Ti2TaNbRu4 in R-3m, W substituting for Nb, 1 in 4 / r²SCAN+rVV10 (remark: doubtful: it includes the strain energy of another functional's geometry) / substitution energy 1.32 eV
Zn4GeSiO8 in I-4, neutral Ge-on-Zn antisite, 28-atom cell / PBEsol / mean outward shift of the defect site's first shell of neighbours 0.117 Å / largest shift of a host atom 0.465 Å
Al2B3N5 in #160, silicon incorporated on the aluminum sublattice (Si_{Al}) (site 2 of 2), 1/8 substitution / r2SCAN / lattice constant a 2.770 Å / lattice constant c 34.27 Å / mean distance from the doped site to its 4 nearest neighbours 1.716 Å / change in volume per atom -1.232 %
Mg2GeSiN4 in P21, Sb substituting for Si, 1 in 4 / MACE-MPA-0 (machine-learned potential) / substitution energy 4.36 eV
ordered Si2.5Ge0.5C2 in #44, boron incorporated on the carbon sublattice (B_{C}) (site 1 of 2), 12.5% B substitution / PBEsol / density of states within about 0.4 eV of the Fermi level 0.049 states/eV per atom
ordered Hf0.2Ti0.8N in #166, zirconium incorporated on the hafnium sublattice (Zr_{Hf}), 1/4 substitution / PET-OMAD-S (machine-learned potential) / substitution energy 0.04 eV
MgZnSc2Al2O8 in #44 / HSEsol / calculated band gap 5.49 eV
Ta2N in P-31m / MACE-MPA-0 (machine-learned potential) / bulk modulus 311 GPa; vs lab value: Ta2N (phase not stated): bulk modulus = 360 GPa
copper antimonide (Cu2Sb), (100) film, thickness ≈ 8 Å, Mn substituted for the outermost Cu / LDA / calculated band gap 0.00 eV
Hg2Zn3S4Se in #44, (010)-oriented surface, 4.0 Å slab / LDA / electron affinity 3.76 eV
niobium iridium germanide (NbIrGe) in #62, (010)-oriented surface, 5.9 Å slab / revPBE / density of states within about 0.2 eV of the Fermi level 0.818 states/eV per atom
chalcopyrite CuInS2, (110)-oriented surface, 7.9 Å slab / PBEsol / calculated band gap 0.65 eV; vs lab value: bulk CuInS2 (chalcopyrite, I-42d): band gap = 1.55 eV
zinc-blende SiC, neutral missing silicon atom (V_{Si}), 54-atom supercell / PBEsol / calculated widest gap near the Fermi level 0.452 eV / calculated gap between filled and empty levels 0.000 eV; vs lab value: undoped SiC (3C, F-43m): band gap = 2.4 eV (300 K)
In4AsPSb2 in #6 / PBE+D2 / calculated band gap 0.00 eV
HfTi2SiO8 in Pm / MACE-MPA-0 (machine-learned potential) / formation energy -3.14 eV per atom
SnGe2STe2 in Cm, (010) surface, 4.2 Å film / PBE / surface energy 0.17 J/m²
ordered In0.4Ga0.6As in #8, cadmium incorporated on the indium sublattice (Cd_{In}) (site 1 of 2), 1/6 substitution / PET-MAD-S 1.6 (machine-learned potential) / substitution energy 0.76 eV
BiSbSe2Te, sheet / HSE03 / calculated widest gap near the Fermi level 1.189 eV / calculated gap between filled and empty levels 1.189 eV
rammelsbergite (NiAs2) in #58, cobalt incorporated on the nickel sublattice (Co_{Ni}), 1/8 substitution / PET-OMat-S (machine-learned potential) / substitution energy -0.05 eV
RuIr intermetallic in #123, (110)-oriented surface, 5.7 Å slab / r2SCAN / work function 5.18 eV
HInO2 in #31, (100)-oriented surface, 8.2 Å slab / PBE (remark: doubtful: it includes the strain energy of another functional's geometry) / surface energy 1.14 J/m²
cuprite-type Ag2O, (111)-oriented surface, 8.3 Å slab / PBE / mean distance to the nearest neighbour 2.084 Å / distance between the film's outermost nuclei 6.865 Å / shortest distance between two atoms 2.053 Å
CdSiCTe in #160, (11-20)-oriented surface, 7.8 Å slab / WC / ionization energy 5.10 eV
NiAs-type CrSb, (10-10)-oriented surface, 13.7 Å slab / PBE (remark: doubtful: it includes the strain energy of another functional's geometry) / surface energy 0.89 J/m²
TiO2 in Pnma, (001) surface, 4.5 Å film / optB88-vdW / ionization energy 6.37 eV; vs lab value: TiO2 (P42/mnm): ionisation energy = 7.36 eV (single crystal, (001) face, photoelectron spectroscopy)
diamond cubic Si in Fd-3m / rSCAN / calculated widest gap near the Fermi level 0.773 eV / calculated gap between filled and empty levels 0.773 eV; vs lab value: band gap = 1.11 eV (diamond, 298 K)
Ga2AlPAs2 in #44 / PBEsol+D3 / hole mass (harmonic mean over directions) 0.178 m_e
H4CoO2Cl2 in C2/m / r2SCAN / calculated widest gap near the Fermi level 1.521 eV / calculated gap between filled and empty levels 1.521 eV
Zn2Hg2S3Se in #25, neutral missing sulfur atom (V_{S}) (site 2 of 2), 32-atom host supercell, chemical potentials taken from the elemental phases / PET-OMAD-S+D3(BJ) (machine-learned potential) / formation energy 1.84 eV
Fe in #225, (001)-oriented surface, 5.1 Å slab / PBEsol (remark: doubtful) / work function 5.08 eV; vs lab value: Fe (Im-3m): work function = 4.67 eV ((001) face)
NaSbO2 in #15 / r2SCAN / formation energy -1.68 eV per atom
KF in Fm-3m, (001) surface, 16.3 Å film / r2SCAN (remark: doubtful: it includes the strain energy of another functional's geometry) / surface energy 0.24 J/m²